Simulation summary

* LiBiZr2O6 (space group P4/mmm, No. 123): PBE ρ 5.818 g/cm3, mean NN distance 2.225 angstrom, a 4.114 angstrom, lattice constant c 8.337 angstrom, mean distance between the bismuth site and the 12 closest atoms 2.804 angstrom
* LiBr (space group P63/mmc, No. 194): PBE ρ 3.463 g/cm3, mean NN distance 2.751 angstrom, a 3.860 angstrom, lattice constant c 6.455 angstrom, mean distance between the bromine site and the 6 closest atoms 2.751 angstrom; vs expt.: LiBr (Fm-3m): density 3.464 g/cm³ (298 K, given as specific gravity)
* Pt3Ni2Ge2Si3 (space group Cmmm): PBE+D3(BJ) ρ 10.65 g/cm3, mean NN distance 2.419 angstrom, a 3.917 angstrom, b 27.53 angstrom, lattice constant c 2.696 angstrom, average first-shell bond length around the Pt site 2.787 angstrom
* In2AlNAs2 (space group P3m1, No. 156): PBE ρ 5.110 g/cm3, mean NN distance 2.349 angstrom, a 3.985 angstrom, lattice constant c 9.934 angstrom, mean distance between the nitrogen site and the 4 closest atoms 2.322 angstrom
* Pb3Ti2O7 (space group I4/mmm): r²SCAN ρ 8.628 g/cm3, mean NN distance 2.129 angstrom, a 3.922 angstrom, lattice constant c 20.75 angstrom, mean distance between the titanium site and the 6 closest atoms 1.966 angstrom
* ordered GaSe0.75S0.25 (space group P3m1, No. 156): PBE+D3(BJ) ρ 4.812 g/cm3, mean NN distance 2.436 angstrom, a 3.730 angstrom, lattice constant c 15.69 angstrom, mean distance between the gallium site and the 4 closest atoms 2.443 angstrom
* Bi3Te2O (space group P-3m1, No. 164): PBE+D3(BJ) ρ 8.966 g/cm3, mean NN distance 2.857 angstrom, a 4.078 angstrom, lattice constant c 23.10 angstrom, mean distance between the oxygen site and the 3 closest atoms 2.369 angstrom
* PtNi3Pb2Si2 (space group Pm, No. 6): PBE ρ 10.53 g/cm3, mean NN distance 2.427 angstrom, a 6.035 angstrom, b 3.533 angstrom, lattice constant c 6.225 angstrom, lattice parameter β (conventional cell) 90.77 deg
* 1T-HfSe2: PBE+D3(BJ) ρ 7.692 g/cm3, mean NN distance 2.666 angstrom, a 3.713 angstrom, lattice constant c 6.082 angstrom, mean distance between the hafnium site and the 6 closest atoms 2.666 angstrom; vs expt.: density 7.46 g/cm³, a = 3.748 Å (CdI2 type)
* double perovskite Cs2NaScF6: PBEsol ρ 4.377 g/cm3, mean NN distance 2.280 angstrom, a 8.791 angstrom, mean distance between the scandium site and the 6 closest atoms 2.029 angstrom; vs expt.: a = 8.853 Å (cubic, perovskite-related)
* Ta2Se5 (space group Cmmm, No. 65): PBEsol ρ 6.524 g/cm3, mean NN distance 2.488 angstrom, a 5.096 angstrom, b 15.26 angstrom, lattice constant c 4.953 angstrom, average first-shell bond length around the Se site 2.523 angstrom
* LaYSc2O6 (space group P4/mmm, No. 123): PBE ρ 5.182 g/cm3, mean NN distance 2.189 angstrom, a 5.725 angstrom, lattice constant c 4.046 angstrom, mean distance between the scandium site and the 6 closest atoms 2.024 angstrom
* KZnErH6 (space group P3m1, No. 156): PBEsol (remark: not the ground state) ρ 5.200 g/cm3, mean NN distance 1.913 angstrom, a 5.042 angstrom, mean distance between the erbium site and the 3 closest atoms 2.281 angstrom
* W3ReS8 (space group P-6m2): PBE+D3(BJ) ρ 7.965 g/cm3, mean NN distance 2.405 angstrom, a 3.151 angstrom, lattice constant c 24.11 angstrom, mean distance between the tungsten site and the 6 closest atoms 2.408 angstrom
* Hf2SiC3 (space group Cm): PBEsol ρ 9.817 g/cm3, mean NN distance 1.862 angstrom, a 10.52 angstrom, b 2.950 angstrom, lattice constant c 5.282 angstrom, lattice parameter β (conventional cell) 119.6 deg
* GaAg (space group Pm-3m, No. 221): PBEsol ρ 8.721 g/cm3, mean NN distance 2.800 angstrom, a 3.234 angstrom, mean distance between the gallium site and the 8 closest atoms 2.800 angstrom; vs expt.: a = 3.171 Å (diffraction)
* NaLiSe (space group F-43m, No. 216), under biaxial strain of -0.75% in the (001) plane: PBE ρ 2.671 g/cm3, mean NN distance 2.802 angstrom, shortest center-to-vertex distance in the Na coordination polyhedron 2.802 angstrom, maximum distance from Na to its first-shell neighbors 2.802 angstrom, strain perpendicular to the (001) plane 0.452 %
* Sc6YN7 (space group Immm, No. 71): PBE ρ 4.511 g/cm3, mean NN distance 2.256 angstrom, a 3.232 angstrom, b 4.589 angstrom, lattice constant c 22.67 angstrom, mean distance between the yttrium site and the 6 closest atoms 2.348 angstrom
* Sr2ZrNbO6 (space group P4/mmm), started as P4mm: PBE ρ 5.408 g/cm3, mean NN distance 2.213 angstrom, a 4.120 angstrom, lattice constant c 8.239 angstrom, d_min(Nb–any atom) 2.014 angstrom
* CdSiP2 (space group P3m1, No. 156): LDA ρ 4.017 g/cm3, mean NN distance 2.285 angstrom, a 3.841 angstrom, lattice constant c 6.548 angstrom, mean distance between the phosphorus site and the 4 closest atoms 2.391 angstrom; vs expt.: CdSiP2 (chalcopyrite, I-42d): density 4 g/cm³
* PtCu2O4 (space group I41/a, No. 88): PBEsol ρ 8.604 g/cm3, mean NN distance 1.883 angstrom, a 5.338 angstrom, lattice constant c 10.46 angstrom, mean distance between the platinum site and the 4 closest atoms 1.949 angstrom
* HfNb2N3 (space group C2/m, No. 12): r²SCAN ρ 10.10 g/cm3, mean NN distance 2.185 angstrom, a 13.73 angstrom, b 3.125 angstrom, lattice constant c 6.311 angstrom, lattice parameter β (conventional cell) 99.29 deg
* Pb6S5Te (space group P3m1, No. 156): PBEsol ρ 6.389 g/cm3, mean NN distance 2.903 angstrom, a 5.079 angstrom, lattice constant c 17.82 angstrom, mean distance between the lead site and the 4 closest atoms 2.926 angstrom
* MgLa6Zn (space group P4/mmm): PBEsol ρ 6.369 g/cm3, mean NN distance 3.443 angstrom, a 4.938 angstrom, lattice constant c 9.873 angstrom, mean distance between the zinc site and the 12 closest atoms 3.448 angstrom